Formula	Space group	Method	Formation enthalpy [eV per atom]	experimental value
NiPd2F9	P321	r2SCAN+U	-1.62	-
LaInS3	#62	DFT-PBE	-1.36	-
Zr5Al3	#140	DFT-r2SCAN	-0.43	formation enthalpy = -384 kJ/mol (Knudsen effusion)
LiAlCrVO7	#5	DFT-r2SCAN	-2.48	-
ScAg2Al	#225	DFT-r2SCAN	-0.33	-
α-NaAlO2	-	DFT-PBE	-2.50	NaAlO2 (Pna21): formation enthalpy = -1133 kJ/mol (298 K)
TiNi5	#191	DFT-PBE	-0.12	-
La2CuInSe3S2	#36	r2SCAN+rVV10	-1.60	-
Cs2CdTcBr6	Fm-3m	DFT-r2SCAN	-1.24	-
ZnMn2O3	#119	DFT-r2SCAN	-1.81	-
MnRhPtZn	P4mm	DFT-PBEsol	-0.34	-
post-perovskite CaPtO3	-	DFT-r2SCAN	-1.79	-